Crystal, Symmetry, System, Functional, Remark, Result, lab value
L12 FePt3, -, -, SevenNet-l3i5 (machine-learned potential), not the ground state, cell volume per atom 14.8 Å³ per atom, volume 14.42 Å³/atom (diffraction)
AgNaO, P4/nmm, -, HSE06 hybrid DFT, -, calculated lowest direct band-gap energy E_dir 0.568 eV, -
HfNZr, Cmmm, "ε_biax = -3.6% in the (100) plane, all other strains zero", DFT (PBE), -, average DOS within approximately ±0.2 eV of the Fermi level 0.456 states/eV per atom; E_strain 65.94 meV/atom; average of the two in-plane principal stresses (tension taken as positive) -19.99 GPa, -
Ga2NP, Cm, uniaxial strain ∥ [001]: +1%, PET-OMAD-S (machine-learned potential), -, cell volume per atom 15.4 Å³ per atom, -
Al2BaMg3Nb2O12, I4mm, -, DFT (PBEsol), -, calculated lowest direct band-gap energy E_dir 0.978 eV, -
ordered W0.5Mo0.5Si2, C2/m, uniaxial strain ∥ [001]: -3%, DFT-LDA, -, average DOS within approximately ±0.2 eV of the Fermi level 0.106 states/eV per atom, -
MoS10Sn2W2, -, 2D slab, optB88-vdW, -, average DOS within approximately ±0.2 eV of the Fermi level 0.238 states/eV per atom, -
F3FeOTl, P21, -, PBE+U, -, cell volume per atom 14.8 Å³ per atom, -
AsBeLi, P4/nmm, uniaxial strain ∥ [100]: -1%, DFT (PBE), -, calculated lowest direct band-gap energy E_dir 1.253 eV, -
spinel magnesium gallate, Fd-3m, "(001) biaxial strain, ε = +1.5%", DFT-LDA, -, cell volume per atom 10.3 Å³ per atom, -
rock salt potassium fluoride, -, uniaxial strain ∥ [001]: +1%, HSE06 hybrid DFT, -, calculated lowest direct band-gap energy E_dir 8.230 eV, "unstrained KF (rocksalt, Fm-3m): band gap 10.7 eV"
N6TiZr5, Pmmm, -, AM05, -, average DOS within approximately ±0.4 eV of the Fermi level 0.351 states/eV per atom, -
ordered Ge0.75Si0.25, P-4m2, "(100) biaxial strain, ε = -2%", Tersoff (force field), without LO-TO splitting, highest-frequency Γ mode without LO–TO splitting 453 1/cm, -
AlGaInN3, Cm, "ε_biax = +3% in the (001) plane, all other strains zero", HSE06@PBE, -, calculated E_g 2.05 eV, -
CsCuBr3 (cesium copper tribromide), C2221, "(010) biaxial strain, ε = -0.5%", DFT (PBEsol), -, cell volume per atom 29.3 Å³ per atom, unstrained CsCuBr3 (C2221): volume 30.98 Å³/atom (diffraction)
MnSe, P63/mmc, on the lattice of NiSe, DFT (PBEsol), -, average DOS within approximately ±0.2 eV of the Fermi level 1.121 states/eV per atom; Fermi-surface average of v_F 2.461 10⁵ m/s; DOS spin polarization near E_F -41.07 %; maximum site-projected spin moment 2.606 μB, -